Simulation summary

HgCl2 [Pnma]
functional: r2SCAN
lattice constant a: 12.877 Å
lattice constant b: 6.041 Å
lattice constant c: 4.350 Å
observed: a = 12.735, b = 5.963, c = 4.325 Å (diffraction, on the paper's own axes)

half-Heusler ErPdBi
functional: rev-vdW-DF2
energy of formation: -0.9 eV per atom